Computed values

Sr2CuO2Br2 (I4/mmm), (100) in-plane biaxial strain of -2.4% / PBE+D4 / volume 19.1 Å³ per atom; vs experimental value: unstrained Sr2CuO2Br2 (I4/mmm): volume 19.50 Å³/atom (diffraction)
SnSi5 (P3m1), -1.2% biaxial strain in the (0001) plane / LDA / energy relative to the unstrained structure 3.870 meV per atom / average in-plane stress (tensile positive) -2.421 GPa
Mg5Zn2O7 (R-3m), -1.5% uniaxial strain along [11-20] / CHGNet 0.3.0 (machine-learned potential) / energy relative to the unstrained structure 1.265 meV per atom / tension-positive uniaxial stress -2.796 GPa
TiCo2Be (Fm-3m) / PBE / density 6.657 g/cm3 / avg. NN distance r_NN 2.419 Å / lattice parameter along the a axis 5.587 Å / ⟨d⟩ from the Be site to its 8 NNs 2.419 Å
Cu3AuCl4 (I4/mmm) / PET-OMat-S (machine-learned potential) (remark: without LO-TO splitting) / highest-frequency Γ mode without LO–TO splitting 236 cm⁻¹
InGa3Al3Sb7 (Cm) / PET-OMAD-S (machine-learned potential) / formation energy from the elements -0.11 eV/atom
FePtNi2 (F-43m) / EAM (force field) (remark: without LO-TO splitting) / highest-frequency Γ mode without LO–TO splitting 261 cm⁻¹
lead telluride (PbTe) (P63/mmc), (0001) in-plane biaxial strain of -1.5% / B3PW91 (remark: doubtful: the run may have ended in a false, metastable or unconverged electronic or spin state) / calculated energy band gap 0.62 eV; vs experimental value: unstrained PbTe (phase not stated): band gap 0.31 eV (298 K, direct, at L point)
MgZn2O3 (P3m1), -3% biaxial strain parallel to (0001), zero out-of-plane strain / HSE06@PBE / calculated minimum direct band gap 3.232 eV; vs experimental value: MgZn2O3 (alloy, P63mc): band gap 3.99 eV (film, optical transmission)
HfZrWMo3 (R3m), (0001) in-plane biaxial strain of -3% / PBEsol / electronic density of states near the Fermi level (within about 0.2 eV) 0.494 states/eV per atom / energy relative to the unstrained structure 33.68 meV per atom / average in-plane stress (tensile positive) -10.73 GPa
Ti3Ni4 (R-3), under +3.38% shear between [11-20] and [1-100] / PBEsol / electronic density of states near the Fermi level (within about 0.4 eV) 0.895 states/eV per atom / energy relative to the unstrained structure 1.884 meV per atom / shear stress component 1.372 GPa
CuZnO2 (P-4m2) / PBE (remark: without LO-TO splitting) / highest-frequency Γ mode without LO–TO splitting 507 cm⁻¹